Measurements on BaVSe3 (P63/mmc) find a volume of 24.87 Å³/atom (diffraction). Within DFT (r2SCAN), BaVSe3 (space group Pm-3m) is found to have a volume of 25 Å³ per atom. Hf3Ta4N7 (space group C2/m) was studied in DFT-PBEsol, where its density of states within about 0.4 eV of the Fermi level equals 0.302 states/eV per atom, its shear modulus (Hill average) equals 136.5 GPa, its Young's modulus (Hill average) equals 356.3 GPa, its Poisson's ratio (Hill average) equals 0.305, its longitudinal speed of sound in a polycrystal equals 5.738 km/s and its transverse speed of sound in a polycrystal equals 3.040 km/s. Au12In3Sn (space group P4/mmm) was studied in DFT (r2SCAN), where its calculated band gap equals 0.0 eV. RbB3S5 (space group P1) was studied in PET-OMat-S (machine-learned potential), where its formation energy equals -0.6 eV per atom.